crystal  symmetry  case  functional  remark  computed bandgap energy [eV]  observed
MgHgSe2  P-4m2  +3.6% biaxial strain in the (001) plane  HSE06  -  1.4  -
rhombohedral S2Zr  R-3m, no. 166  (0001)-plane biaxial strain: +2%, cell clamped out of plane  PBE0  -  2.4  unstrained S2Zr (phase not stated): band gap 1.7 eV (bulk)
cubic AlCo2Ta  Fm-3m, no. 225  -  M06-SX  -  0.0  -
trigonal HfS6Sn3Te2  P3m1, no. 156  -  HSE06+D3(BJ)  -  0.0  -
rhombohedral AgLaTe2  R-3m, no. 166  -  DD-RSH-CAM  -  1.6  -
monoclinic NbSn2Te6  C2/m, no. 12  -  optPBE-vdW  -  0.0  -
tetragonal AlGaPt5  P4/mmm, no. 123  -  MS-PBEl  -  0.0  -
rhombohedral Pb4S5Zn  R-3m, no. 166  -  HSE06  -  0.6  -
monoclinic BrClGe3S2  Cm, no. 8  -  HSE06  -  1.2  -
ScGaO2Se  P4mm  -  HISS  -  2.7  -
tetragonal CuLuOTe  P4/nmm, no. 129  -  PBEsol  -  1.3  -
orthorhombic Cu2In6LaY  Amm2, no. 38  -  r²SCAN  -  0.0  -
orthorhombic AsGeSe  Pnna, no. 52  +1.5% axial strain in the [010] direction  LDA  -  1.4  -
hexagonal CuGeSr  P63/mmc, no. 194  +0.8% (11-20) biaxial strain  HSE06  -  0.0  -
Heusler Fe2MnSi  -  +2.4% shear, axes [110] and [001]  MS2  -  0.0  -
MoAgNi2  I-4m2  -  r²SCAN  -  0.0  -
tetragonal As2LaNiPd  I-4m2, no. 119  +1% (110) biaxial strain  r²SCAN  -  0.0  -
cubic MgS4Zn3  P-43m, no. 215  keeping the Zn3CdS4 lattice  DD-RSH-CAM  -  4.2  Zn0.75Mg0.25S (alloy, P63mc): band gap 3.95 eV (film, 300 K, optical transmission)
trigonal Cu2Ga2ScY  P-3m1, no. 164  at a pressure of 6 GPa  HSEsol  -  0.0  -
tetragonal Ga2Se2Te  I41md, no. 109  -2% axial strain in the [001] direction  HSE06  -  2.6  -
rhombohedral NiYZn4  R3m, no. 160  -  HSE06  -  0.0  -
cubic Hf2VW  Fm-3m, no. 225  keeping the Nb2VW lattice  HSE06  -  0.0  -
tetragonal F2Fe2OPb2S2  I4/mmm, no. 139  at a pressure of 4 GPa  HISS  doubtful  2.2  -
tetragonal Co2HfSi2  I4/mmm, no. 139  +1.5% (100) biaxial strain  r²SCAN+rVV10  -  0.0  -
trigonal O2SSc2  P-3m1, no. 164  -  WC  -  1.9  -
tetragonal C4CaO4  I41/amd, no. 141  -  PBEsol  -  3.8  -
monoclinic CuLi5O4  C2/m, no. 12  -1.5% (100) biaxial strain  HSE06  -  2.8  -
Ti3RuCN3  P4mm  on the lattice of Ti3NbCN3  vdW-DF2  -  0.0  -
tetragonal Al2CaGa4  I4/mmm, no. 139  keeping the CaMg2Ga4 lattice  r²SCAN  -  0.0  -
HgZn2Te3  P3m1  +3.6% shear strain between [1-100] and [11-20]  r²SCAN  -  0.6  -
tetragonal Ag4Nb  I4/m, no. 87  -3% (001) biaxial strain  HSE06  -  0.0  -
monoclinic AsHf2Mg2P3  Pm, no. 6  at a pressure of 1.5 GPa  HSE06  -  0.0  -